Calculated properties

Formula & Symmetry & System & lab value & Theory & Remark & Cell volume per atom [A^3/atom] \\
\hline
chalcopyrite AgAlSe2 & I-42d & at 1.5 GPa & AgAlSe2 (I-42d) at ambient pressure: volume 23.83 Å³/atom (diffraction) & DFT (PBEsol) & - & 24 \\
MgZnHfO4 & Imma & - & - & DFT (PBEsol) & - & 12 \\
Mn3Co & Pmmm & - & - & MEAM (force field) & - & 12 \\
RbIn4I5 & I4/m & +2.25% biaxial strain in the (001) plane & - & PET-OMAD-S (machine-learned potential) & - & 43 \\
Co2LaSiGe & I4mm & - & - & PET-OMat-S (machine-learned potential) & - & 17 \\
Al3Pt2Mo2Ti & P4mm & - & - & DFT (PBEsol) & - & 15 \\
Co2AlGe & P4/mmm & - & - & optB88-vdW & - & 12 \\
Ga3AlP2As2 & Pmm2 & - & - & PET-MAD-S 1.6 (machine-learned potential) & - & 22 \\
WYO4 & Cmmm & - & - & hybrid DFT (HSE06) & - & 13 \\
Cs2WO2S2 & C2/c & -0.75% biaxial strain in the (001) plane & - & DFT (PBEsol) & - & 28 \\
NaZnAsO4 & I-4 & - & - & DFT (PBEsol) & - & 15 \\
SrHgF4 & P4/mmm & - & - & DFT (LDA) & - & 14 \\
YLaS2 & R-3m & - & - & DFT (r2SCAN) & - & 23 \\
ZnBaAsI & R-3m & - & - & rVV10 & - & 33 \\
GaInIr2 & P4/mmm & - & - & HSE12s & - & 15 \\
AlScN2 & I41/amd & pressure: 8 GPa & - & TM & - & 10 \\
cubic BiLi3 & - & - & - & DFT (r2SCAN) & - & 19 \\
AgAu5 & P-6m2 & - & - & hybrid DFT (HSE06) & - & 18 \\
CdI2-type HfSe2 & - & - & - & PET-MAD-S 1.6+D3(BJ) (machine-learned potential) & - & 25 \\
AlAu3 & Imm2 & - & - & DFT (PBEsol) & doubtful & 17 \\
PdPtAl2 & P4/mmm & - & - & PET-OMat-S (machine-learned potential) & - & 15 \\
RhIn2 & Cmc21 & +1.5% uniaxial strain along [001] & - & DFT (r2SCAN) & - & 22 \\
PbO2 & C2/m & +3% [010] uniaxial strain & unstrained PbO2 (P42/mnm): volume 13.88 Å³/atom (diffraction) & hybrid DFT (HSE06) & - & 15 \\
V2MgO6 & C2/m & - & volume 11.28 Å³/atom (diffraction) & hybrid DFT (HSE06) & - & 13 \\
Ru4NiCo3 & Im-3m & - & - & MACE-MPA-0 (machine-learned potential) & - & 13 \\
In4NSb3 & P3m1 & - & - & SevenNet-0 (machine-learned potential) & - & 31 \\
AlGa2N3 & I-4m2 & pressure: 7.5 GPa & - & DFT (PBEsol) & - & 11 \\
InHgMoF6 & P312 & - & - & DFT (r2SCAN) & doubtful: two programs disagree under PBEsol & 21 \\
TlO3Cl & R3m & - & - & TM & - & 16 \\
CuPdPtCr & F222 & - & - & DFT (PBEsol) & - & 13 \\
HgCdS2 & P3m1 & superlattice, 4/4 stacking & - & PET-OMAD-S+D3(BJ) (machine-learned potential) & - & 24 \\
CsRb3K2As2 & P3m1 & at 2 GPa & - & PET-OMAD-S (machine-learned potential) & - & 36 \\